## TiRh7 (Fm-3m), neutral Rh-on-Ti antisite, 32-atom cell
WC results
density of states within about 0.4 eV of the Fermi energy: 1.132 states/eV per atom

## TaNb$_{4}$Se$_{2}$S$_{2}$ (C2/m)
rev-vdW-DF2 results
remark: doubtful: it includes the strain energy of another functional's geometry
heat of formation: -0.83 eV per atom

## FeIr$_{4}$Zn (P4/mmm)
MACE-MPA-0 (machine-learned potential) results
remark: not the ground state
single-crystal elastic constant C44: 108.5 GPa
ν (Hill average): 0.295
v$_{L}$ (polycrystal): 4.745 km s⁻¹
aggregate shear-wave velocity V$_{S}$: 2.557 km s⁻¹
elastic-constant Debye temperature T$_{D}$: 352.0 K

## orthorhombic UPd2Ga (Pnma), Nb_U, 25% Nb doping
r²SCAN results
density of states within about 0.4 eV of the Fermi energy: 0.813 states/eV per atom
degree of spin polarisation around E$_{F}$: 35.38 %
net spin magnetization integrated over the cell: 7.815 μB
maximum spin magnetic moment on a single atom: 2.493 μB

## LiInSi$_{2}$O$_{6}$ (C2/c), Sn-for-In substitution ($\mathrm{Sn_{In}}$), 1 in 4
HSE results
calculated max. energy gap near E$_{F}$: 3.472 eV
calculated ε(lowest unoccupied) − ε(highest occupied): 1.060 eV
net spin magnetization integrated over the cell: 1 μB
maximum spin magnetic moment on a single atom: 0.430 μB

## BeSn$_{2}$ZnTe$_{4}$ (P$\bar{1}$)
GGA-PBEsol results
density of states within about 0.4 eV of the Fermi energy: 0.279 states/eV per atom

## monoclinic KAuCl2 (C2/m), (100) face, 8.1 Å slab
GGA-PBEsol results
VBM depth below vacuum: 6.41 eV

## scheelite-type LiBiF$_{4}$, (001) face, 5.6 Å film
DFT-LDA results
remark: doubtful: it includes the strain energy of another functional's geometry
surface energy σ: 0.97 J m-2

## Na$_{2}$AgCl$_{3}$ (I4/mmm), (110) face, 11.1 Å film
AM05 results
surface energy σ: 0.14 J m-2

## La$_{2}$TiIr$_{3}$Si$_{4}$ (C222), In-for-Si substitution ($\mathrm{In_{Si}}$) (site 2 of 3), 1 in 12
HSE results
density of states within about 0.4 eV of the Fermi energy: 0.510 states/eV per atom

## Cd$_{4}$HgS$_{3}$Te$_{2}$ (Cm), (010) face, 6.5 Å film
GGA-PBEsol results
VBM depth below vacuum: 5.49 eV

## BaSrZn$_{2}$Sn$_{2}$ (P$\bar{3}$m1), (11$\bar{2}$0) face, 6.9 Å film
optB88-vdW results
work function Φ: 3.73 eV

## ScRuPb2O6 (P21/c)
HSE results
remark: not the ground state
maximum spin magnetic moment on a single atom: 1.774 μB

## Ba$_{2}$GaAsP (Pmmn)
WC results
remark: doubtful: it includes the strain energy of another functional's geometry
heat of formation: -0.87 eV per atom

## UGe$_{3}$ (Pm$\bar{3}$m), (111) face, 7.2 Å film
LDA+SOC results
calculated band gap E$_{g}$: 0.00 eV
measured: bulk UGe3 (Pm-3m): band gap 0 eV (a metal, no gap)

## Cs$_{3}$RbAg$_{2}$P$_{2}$ (Pm), neutral vacancy on the P sublattice ($\mathrm{V_{P}}$) (9-fold site), 32-atom cell, from the pure elements
r²SCAN results
remark: doubtful
formation enthalpy: 3.06 eV